{"compound": "MoFe2B4", "space_group": "Immm, orthorhombic", "method": "r²SCAN", "shear modulus G [GPa]": 193, "Young's modulus [GPa]": 465, "experiment": "Young's modulus = 404 GPa (nanoindentation)"}
{"compound": "HgGeTe", "space_group": "Imm2, orthorhombic", "method": "r2SCAN+rVV10", "shear modulus G [GPa]": 12, "Young's modulus [GPa]": 34}
{"compound": "Ni7SnP2", "space_group": "I4/mmm, tetragonal", "method": "r²SCAN", "shear modulus G [GPa]": 69}
{"compound": "CsLa2I7", "space_group": "Cmmm, orthorhombic", "method": "r2SCAN+rVV10", "shear modulus G [GPa]": 7, "Young's modulus [GPa]": 18}
{"compound": "MnCrO3(SeO3)", "space_group": "P2_1, monoclinic", "method": "r2SCAN+U+rVV10", "shear modulus G [GPa]": 27, "Young's modulus [GPa]": 67}
{"compound": "Ta5NbC4", "space_group": "C2/m", "method": "PBEsol", "shear modulus G [GPa]": 156, "Young's modulus [GPa]": 395}
{"compound": "Ba2Ir3O8", "space_group": "C2/m, monoclinic", "method": "r²SCAN", "shear modulus G [GPa]": 34, "Young's modulus [GPa]": 94}
{"compound": "VReOF5·4H2O", "space_group": "P21", "method": "r2SCAN+U+rVV10", "shear modulus G [GPa]": 28, "Young's modulus [GPa]": 66}
{"compound": "SrPd2In5", "space_group": "Immm, orthorhombic", "method": "r²SCAN", "shear modulus G [GPa]": 29, "Young's modulus [GPa]": 77}
{"compound": "Zr6FeTe2", "space_group": "P-62m, hexagonal", "method": "r²SCAN", "shear modulus G [GPa]": 60, "Young's modulus [GPa]": 154}
{"compound": "Gd3InMo6O24", "space_group": "P1, triclinic", "method": "r²SCAN", "shear modulus G [GPa]": 32, "Young's modulus [GPa]": 82}
{"compound": "NbMo3", "space_group": "Fm-3m", "method": "r²SCAN", "shear modulus G [GPa]": 107, "Young's modulus [GPa]": 280}
{"compound": "SrAg2", "space_group": "Imma", "method": "r²SCAN", "shear modulus G [GPa]": 19, "Young's modulus [GPa]": 50}
{"compound": "NbIr", "space_group": "Pmma, orthorhombic", "method": "r²SCAN", "shear modulus G [GPa]": 94, "Young's modulus [GPa]": 254, "experiment": "NbIr (L1_0, P4/mmm): Young's modulus = 268 GPa"}
{"compound": "BaS2", "space_group": "C2/c, monoclinic", "method": "r²SCAN", "shear modulus G [GPa]": 14, "Young's modulus [GPa]": 38}
{"compound": "V6FeSi", "space_group": "Pm-3, cubic", "method": "r²SCAN", "shear modulus G [GPa]": 102, "Young's modulus [GPa]": 260}